1. Be₂SSe (space group I-42d, #122), +1.6% uniaxial strain along [100]: r2SCAN+D3(BJ) calculated minimum vertical band gap 3.208 eV
2. TaNO (space group I41md), -1.5% biaxial strain in the (001) plane: B3LYP calculated minimum vertical band gap 3.080 eV [experiment: unstrained TaNO (C2/m): smallest direct gap 2.59 eV (powder, optical)]
3. Sc₂AgRbS₄ (space group P-6m2, #187): TPSS calculated minimum vertical band gap 2.238 eV
4. Hg₂Li₂RbCsSe₄ (space group Cmm2, #35): evGW0@PBEsol calculated minimum vertical band gap 3.535 eV
5. InKS₂ (space group R-3m, #166): PBEsol calculated minimum vertical band gap 2.128 eV
6. ZrAs₂O₆F₂ (space group P-3m1, #164): HSE06+D3 calculated minimum vertical band gap 5.874 eV
7. Li₃Cl₂At (space group Imm2, #44), -1.2% biaxial strain in the (001) plane: HISS calculated minimum vertical band gap 4.504 eV
8. HgAgNaGeSSe₃ (space group P1, #1), +1% biaxial strain in the (010) plane: DSH+SOC calculated minimum vertical band gap 1.592 eV